Formula & Space group & expt. & Theory & Result \\
\hline
BaNd$_2$FeS$_5$ & I4/mcm & - & r2SCAN meta-GGA & largest local spin moment inside an atomic sphere, neglecting 4f moments 3.23 μ_B \\
Ba$_2$BiNbO$_6$ & C2/m & - & r2SCAN meta-GGA & second-order elastic constant C$_{11}$ 221 GPa; second-order elastic constant C$_{12}$ 75.2 GPa; second-order elastic constant C$_{13}$ 100 GPa; second-order elastic constant C$_{22}$ 212 GPa; second-order elastic constant C$_{23}$ 107 GPa; second-order elastic constant C$_{33}$ 212 GPa \\
CaLa$_2$Au & Cmcm & - & r2SCAN meta-GGA & ⟨V$_{Bader}$⟩(Ca) 19.1 Å3; ⟨V$_{Bader}$⟩(La) 35.7 Å3; ⟨V$_{Bader}$⟩(Au) 40.7 Å3 \\
CoPt$_3$ & P6$_3$/mmc & CoPt3 (Pm-3m): ordered moment 1.64 μB (for Co, polarized neutron diffraction), ordered moment 0.26 μB (for Pt, polarized neutron diffraction) & r2SCAN meta-GGA & m(Co) 2.30 μ_B; m(Pt) 0.36 μ_B \\
La$_2$PdN$_2$ & I4/mmm & - & r2SCAN meta-GGA & ab-plane effective electron mass 0.77 m₀; electron effective mass along [001] 0.19 m₀ \\
RbCdAsO4 & P21/m & - & r2SCAN meta-GGA & principal EFG component V$_{zz}$ at the Rb site -4.96 ×10²¹ V/m²; EFG asymmetry parameter η at the Rb site 0.28; absolute value of the nuclear quadrupole coupling constant of rubidium 16.0 MHz; max. NQR freq. (Rb) 8.12 MHz; principal EFG component V$_{zz}$ at the Cd site -3.87 ×10²¹ V/m²; EFG asymmetry parameter η at the Cd site 0.22 \\
Co$_3$Fe(PO$_4$)$_4$ & Pm & - & r2SCAN+U shifted to the HSE06 gap & long-wavelength limit of the optical refractive index n$_∞$ 1.97; electronic dielectric constant 3.87; 589 nm refractive index 2.10; long-wavelength refractive-index anisotropy 0.270; double refraction for 589 nm light 0.389; constringence 7.1 \\
KCuCdS$_2$ & P2/c & - & r2SCAN+rVV10 & Cu–S nearest-neighbor distance 2.13 Å; Cd–S nearest-neighbor distance 2.61 Å; K–S nearest-neighbor distance 3.20 Å \\
BaIn$_4$I$_6$ & Cm & - & r2SCAN+rVV10 & average volume per atom 41.6 A^3/atom \\
SrLaMg$_2$ & Fm$\bar{3}$m & - & r2SCAN meta-GGA & optical dielectric constant (real part, 633 nm) -5.6; dielectric loss factor ε″ at 633 nm wavelength 13 \\
C$_{20}$H$_{32}$CdN$_4$O$_6$S$_2$ & P$\bar{1}$ & - & r2SCAN+rVV10 & 2p-projected electron count per N site in the occupied bands 3.8; nitrogen 2p band centre (filled states only, valence band top at zero) -4.60 eV; 1s-projected electron count per H site in the occupied bands 0.7; hydrogen 1s band centre (filled states only, valence band top at zero) -5.52 eV; 4d-projected electron count per Cd site in the occupied bands 10; cadmium 4d band centre (filled states only, valence band top at zero) -6.37 eV \\
CeCoF$_6$ & R$\bar{3}$m & - & r2SCAN+U & n-type DOS effective mass 48 m₀; conduction band effective density of states N$_c$ at 300 K 8.4e+21 per cm³; energy offset of the next same-spin conduction band 0.03 eV; hole eff. mass 42 m₀; hole density-of-states effective mass 20 m₀; 300 K effective density of valence-band states N$_V$ 2.2e+21 per cm³ \\
Hf6InBi & Pm-3 & - & r2SCAN meta-GGA & shortest Hf–Hf distance 2.77 Å; Hf–In nearest-neighbor distance 3.13 Å; Hf–Bi nearest-neighbor distance 3.14 Å \\
KNaCoO$_3$ & C2/c & - & r2SCAN+U & Néel temperature 32 K; magnetic transition temperature (MFA) 80 K; Weiss constant θ -79 K; energy span of the magnon dispersion 15 meV; maximum spin-wave velocity 6.0 km/s; velocity of the slowest spin waves 2.2 km/s \\
Sr2AuIn2 & Amm2 & - & r2SCAN meta-GGA & CIE 1976 lightness 73; color coordinate a* 9; CIELAB yellow-blue coordinate b* 2; C*$_{ab}$ 9 \\
Na3Th2PuN6 & C2/m & - & r2SCAN meta-GGA & μ$_{0M}$ 0.061 T \\
V$_5$CP$_2$ & Pbam & - & r2SCAN meta-GGA & product of resistivity and electron mean free path along the least favourable axis 24.2 ×10⁻¹⁶ Ω m² \\
Yb$_2$Au & Pnma & - & r2SCAN meta-GGA & heat of formation -0.72 eV atom⁻¹ \\
BaSrCaZn & P4mm & - & r2SCAN meta-GGA & ⟨V$_{Bader}$⟩(Ba) 52.8 Å3; ⟨V$_{Bader}$⟩(Sr) 32.1 Å3; ⟨V$_{Bader}$⟩(Ca) 30.0 Å3; ⟨V$_{Bader}$⟩(Zn) 47.3 Å3 \\
Y$_2$PdSn$_4$ & Amm2 & - & r2SCAN meta-GGA & absorptive part of the interband relative permittivity at 0.5 eV 59; absorptive part of the interband relative permittivity at 0.75 eV 30; absorptive part of the interband relative permittivity at 1 eV 24; absorptive part of the interband relative permittivity at 1.25 eV 24; absorptive part of the interband relative permittivity at 1.5 eV 25; absorptive part of the interband relative permittivity at 2 eV 23 \\
SrMg$_5$Ni$_2$ & Immm & - & r2SCAN meta-GGA & Sr-4d N(E$_F$) per eV per Sr atom 0.96; Ni-3d N(E$_F$) per eV per Ni atom 0.56 \\
YbBPO5 & P3221 & - & r2SCAN meta-GGA & ab-plane effective electron mass 0.49 m₀; electron effective mass along [001] 0.45 m₀ \\
LiYCoF6 & P42nm & - & r2SCAN+U & ⟨V$_{Bader}$⟩(Li) 3.1 Å3; ⟨V$_{Bader}$⟩(Y) 12.4 Å3; ⟨V$_{Bader}$⟩(Co) 9.3 Å3; ⟨V$_{Bader}$⟩(F) 14.9 Å3 \\
CdGeAsP & Cc & - & r2SCAN meta-GGA & 4d-projected electron count per Cd site in the occupied bands 10; cadmium 4d band centre (filled states only, valence band top at zero) -8.57 eV; 4s-projected electron count per Ge site in the occupied bands 1.3; germanium 4s band centre (filled states only, valence band top at zero) -9.79 eV; 4p-projected electron count per Ge site in the occupied bands 2.4; 4s-projected electron count per As site in the occupied bands 1.7 \\
olivine Co$_2$SiO$_4$ & - & Néel temperature 49.8 K (olivine, heat capacity), Curie-Weiss temperature -65 K (orthorhombic) & r2SCAN+U & Néel temperature 34 K; magnetic transition temperature (MFA) 53 K; Weiss constant θ -34 K; energy span of the magnon dispersion 14 meV; maximum spin-wave velocity 2.2 km/s; velocity of the slowest spin waves 0.99 km/s \\
Ag$_3$NbF$_8$ & C222 & - & r2SCAN+rVV10 & n-type DOS effective mass 8.0 m₀; conduction band effective density of states N$_c$ at 300 K 5.7e+20 per cm³; spacing of the two lowest CBs 0.04 eV; hole eff. mass 2.7 m₀; hole density-of-states effective mass 5.6 m₀; 300 K effective density of valence-band states N$_V$ 3.3e+20 per cm³ \\
haydeeite (Cu$_3$Mg(OH)$_6$Cl$_2$) & - & - & r2SCAN+rVV10 & n-type DOS effective mass 6.5 m₀; conduction band effective density of states N$_c$ at 300 K 4.1e+20 per cm³; energy offset of the next same-spin conduction band 0.18 eV; E$_{CBM}$(opposite spin) − E$_{CBM}$ 2.33 eV; hole eff. mass 2.6 m₀; hole density-of-states effective mass 2.8 m₀ \\
TiRhZn$_2$ & Pmmn & - & r2SCAN meta-GGA & spectral width of the hyperbolic regime 0.00 eV; average imaginary part of the interband relative permittivity (800–2500 nm) 29 \\
Pu$_3$PbH & Pm$\bar{3}$m & - & r2SCAN meta-GGA & μ$_{0M}$ 1.89 T; spin polarization at E$_F$ 95 % \\
Zr$_4$SnC$_2$P & P$\bar{6}$m2 & - & r2SCAN meta-GGA & volume-normalized absorption cross section of a small nanosphere in water (400–700 nm) 16 μm²/μm³; volume-normalized absorption cross section of a small nanosphere in water (700–1350 nm) 3.9 μm²/μm³ \\
C4H3AgN2O & P2_1/c, monoclinic & - & r2SCAN+rVV10 & hole effective mass at 9° from the c axis 0.91 m₀; hole mass along the b-axis 3.2 m₀; m$_h$* (9° from a*) 4.6 m₀ \\
KMoCl5 & C2/c & - & r2SCAN+U+rVV10 & hole density-of-states effective mass 13 m₀; 300 K effective density of valence-band states N$_V$ 1.2e+21 per cm³; spacing between the uppermost valence band and the next one of like spin 0.00 eV \\